Task: estimate the HSE06+D3(BJ) result for Si₆H₂₂N₂O₆P₂ [P2₁/c] (remark: doubtful: it includes the strain energy of another functional's geometry).
Answer: ΔEf -0.56 eV atom⁻¹

Q: What does SevenNet-l3i5 (machine-learned potential) give for AgInTe₂ (silver indium telluride) [Amm2] (remark: without LO-TO splitting)?
A: The ω_max(Γ) is 170 1/cm.
As measured, AgInTe2 (I-42d) has a highest zone-centre phonon of 168 cm⁻¹ (far-infrared reflectivity).